Simulation summary

At the SevenNet-0 (machine-learned potential) level, LiYRhSb in F-43m shows a longitudinal sound velocity vl (polycrystalline) of 4.416 km s⁻¹, a polycrystalline transverse sound velocity of 1.751 km s⁻¹ and a θD from the mean sound velocity of 223.2 K.

According to EAM (force field), intermetallic WPd4Ag in Pmmm, orthorhombic has an average volume per atom of 16 Å³ per atom.

According to DFT (r2SCAN), FeCSi in C2/m, monoclinic (non-spin-polarized) has an a of 7.126 Å, a b lattice parameter of 2.995 Å, a lattice parameter c of 5.538 Å, a mass density of 5.640 g/cm³ and a ⟨dNN⟩ of 1.873 Å.

According to PET-OMat-S (machine-learned potential), SrLuCuS2Se in Cmcm, orthorhombic has a formation energy from the elements of -1.6 eV/atom.

At the DFT (r2SCAN) level, ZnAl4As4S in R3m, rhombohedral (ε_biax = -2.4% in the (0001) plane) shows an average volume per atom of 21 Å³ per atom.

At the PET-OMat-S (machine-learned potential) level, intermetallic CaEuMg4Cu4 in P-1, triclinic shows an incompressibility of 42 GPa.

At the hybrid DFT (HSE06) level, CsRb2MnO4 (cesium rubidium manganese oxide) in I-42m, tetragonal (under 1.5 GPa) shows an a of 6.657 Å, a lattice parameter c of 7.554 Å, a mass density of 4.194 g/cm³, a ⟨dNN⟩ of 2.122 Å, a shortest Cs–neighbor distance in the first coordination shell of 3.144 Å and a maximum first-shell bond length around cesium of 3.827 Å.

According to DFT (r2SCAN), In3S4 (indium sulfide) in Cmmm, orthorhombic has an average volume per atom of 23 Å³ per atom. Experimentally, In3S4 (Fd-3m) has a volume of 22.02 Å³/atom (diffraction).

According to DFT (r2SCAN), intermetallic TaRh in P4/nmm, tetragonal has a formation energy from the elements of -0.4 eV/atom.

At the DFT (PBEsol) level, L21 TaCo2Al shows an average volume per atom of 13 Å³ per atom.

At the DFT (PBEsol) level, HfNbInC in P-3m1 shows a theoretical electronic band gap of 0.0 eV.

According to rev-vdW-DF2, GeH4 in I-43m (remark: doubtful: two programs disagree under rev-vdW-DF2) has an average volume per atom of 15 Å³ per atom.

At the optB88-vdW level, GaBP2 in P-4m2, tetragonal shows a hole effective mass (harmonic mean over directions) of 0.253 m_e, a Hill-averaged shear modulus GH of 78.69 GPa, an E_VRH of 188.5 GPa, an elastic stiffness c11 of 216.1 GPa and an elastic stiffness c12 of 26.67 GPa.

At the PET-OMat-S (machine-learned potential) level, A15 V3Ge in Pm-3n, cubic (under +2.25% shear between [001] and [110]) shows a strain energy of 1.152 meV/atom and a shearing stress (τ) of 1.208 GPa.

According to BEEF-vdW, La2SbO2 in I4/mmm, tetragonal has an average volume per atom of 23 Å³ per atom.

According to DFT (r2SCAN), Cd4MgO5 in R3m (at 8 GPa) has an average volume per atom of 15 Å³ per atom.

At the DFT (r2SCAN) level, BaVO3 (barium vanadium oxide) in Pm-3m, cubic shows a formation energy from the elements of -3.0 eV/atom.

At the hybrid DFT (HSE06) level, RaBi2O6 (radium bismuth oxide) in P-31m, trigonal shows a mass density of 7.595 g/cm³, a ⟨dNN⟩ of 2.181 Å, an a of 5.600 Å, a lattice parameter c of 5.957 Å and a ⟨d⟩ from the Bi site to its 6 NNs of 2.102 Å.

According to mBEEF, intermetallic Fe2Au6Ag in C2/m, monoclinic has a net spin moment of 0.8 Bohr magnetons per atom.

According to DFT (PBEsol), Ca2Sc3O6 (calcium scandium oxide) in C2/m, monoclinic has a DOS within ~0.4 eV of EF of 0.251 states/eV per atom, a Hill-averaged shear modulus GH of 85.90 GPa, an E_VRH of 212.0 GPa, a ν_VRH of 0.234, a longitudinal sound velocity vl (polycrystalline) of 8.149 km s⁻¹ and a polycrystalline transverse sound velocity of 4.801 km s⁻¹.

At the EAM (force field) level, Fe5Co2Pd in I-4m2 (+1% biaxial strain in the (001) plane) shows a strain energy of 1.258 meV/atom and a mean in-plane stress (negative in compression) of 1.696 GPa.

At the SevenNet-l3i5 (machine-learned potential) level, intermetallic Nb3WPt8 in Immm, orthorhombic shows a formation energy from the elements of -0.6 eV/atom.

At the DFT (r2SCAN) level, In3BP4 in R-3m, rhombohedral (under 6 GPa) shows an a of 3.605 Å, a lattice parameter c of 36.30 Å, a mass density of 5.844 g/cm³, a ⟨dNN⟩ of 2.512 Å and a ⟨d⟩ from the B site to its 6 NNs of 2.309 Å.

According to DFT (r2SCAN), intermetallic Mo3Au in Pm-3n, cubic has a DOS within ~0.2 eV of EF of 0.663 states/eV per atom.